| formula | symmetry | functional | optical index n | optical anisotropy Δn | experimental value |
|---|---|---|---|---|---|
| BaYCuSe3 | Cmcm | r²SCAN, of the electrons alone, at long wavelengths | 2.599 | 0.163 | - |
| scheelite-type BaWO4 | - | B3LYP, of the electrons alone, at long wavelengths | 1.752 | 0.005 | refractive index 1.84 |
| La2HfSe5 | Pnma | r²SCAN, of the electrons alone, at long wavelengths | 3.071 | 0.122 | - |
| olivine-type CaYGaO4 | - | HSE06, of the electrons alone, at long wavelengths | 1.802 | 0.005 | - |
| tetragonal BaMoO4 | - | r²SCAN, of the electrons alone, at long wavelengths | 1.837 | 0.007 | - |
| Ba3Sc4O9 | R-3m | r²SCAN, of the electrons alone, at long wavelengths | 2.081 | 0.059 | - |